Computed values

strontium copper indium selenide SrCuInSe3 [P21/m, monoclinic], (010)-oriented surface, 6.1 Å thick film; PET-MAD-S 1.6+D3(BJ) (machine-learned potential); E_surf: 0.79 J m-2
CaPdPtAu4 [I-4m2]; HSE06 hybrid DFT; average DOS within approximately ±0.4 eV of the Fermi level: 0.284 states/eV per atom; Voigt–Reuss–Hill shear modulus: 31.54 GPa; modulus of elasticity (Hill average): 87.32 GPa; highest Gamma-point phonon wavenumber of the calculated cell: 198.9 cm⁻¹; ν_VRH: 0.384; polycrystalline longitudinal elastic wave velocity v_l: 3.418 km s⁻¹
ordered Sn0.3125Ge0.125Si0.5625 [P1, triclinic], neutral Si-on-Ge antisite defect (SiGe) (next to 1 Ge, 1 Si and 2 Sn), 32-atom simulation cell, with respect to the elemental phases; r2SCAN meta-GGA; formation energy: 0.05 eV
ordered PtSe1.5Te0.5 [C2/m, monoclinic], two-dimensional crystal, 1-layer-thick film; HSE06 hybrid DFT (remark: doubtful: this k-mesh is coarse for a metal); ionization potential: 5.55 eV
Cs6KNaS4 [I-42m]; DFT-LDA (remark: doubtful: the cell and its end members may not have kept one structure); mixing enthalpy with respect to P-4m2 Cs3KS2 and P-4m2 Cs3NaS2: -1.873 meV atom⁻¹
iron silicide Fe10Si, thin (100)-oriented layer, ≈10 Å thick, Fe → Ni substitution at the outermost Fe sites; optPBE-vdW; magnetization M: 1.95 Bohr magnetons per atom
Hf4NiSn [P4/mcc]; r2SCAN-L; theoretical energy band gap: 0.00 eV
Ca2Au4InAl3 [P-4m2], neutral Ca interstitial, 30-atom cell; r2SCAN meta-GGA; maximum change in position of a host atom: 1.598 Å
SnZnTe2 [P63mc], sheet, 2 layers; HISS (remark: doubtful); ionization potential: 6.39 eV
cesium scandium cadmium chloride CsScCdCl6 [P312, trigonal], (11-20)-oriented surface, 6.7 Å thick film; DFT (PBEsol); ionization potential: 7.47 eV
CuPt-ordered GaP0.5As0.5, (11-20)-oriented surface, 7.8 Å thick film; r2SCAN meta-GGA; electron affinity (EA): 4.00 eV
L21 TiCu2Al; DFT (PBEsol); unit cell dimension a: 5.957 Å; vs experiment: a = 6.024 Å
Ni-Pd-Al-Ga compound Ni8Pd2Al5Ga [I4/mmm, tetragonal]; PET-OMat-S (machine-learned potential); polycrystalline shear wave velocity: 3.057 km s⁻¹; θ_D^el: 441.5 K
strontium vanadium oxide SrVO3 [P21/m, monoclinic], (010)-oriented surface, 4.0 Å thick film; HSEsol; largest atomic spin magnetic moment: 0.771 μ_B
Sc6SiAs2Se3 [C2/m, monoclinic], neutral As vacancy (VAs), 36 atoms per supercell; r2SCAN meta-GGA; average DOS within approximately ±0.4 eV of the Fermi level: 0.375 states/eV per atom
Ni-Ga compound Ni5Ga6 [Immm, orthorhombic]; DFT (PBEsol); mean atomic volume: 12.5 Å³ per atom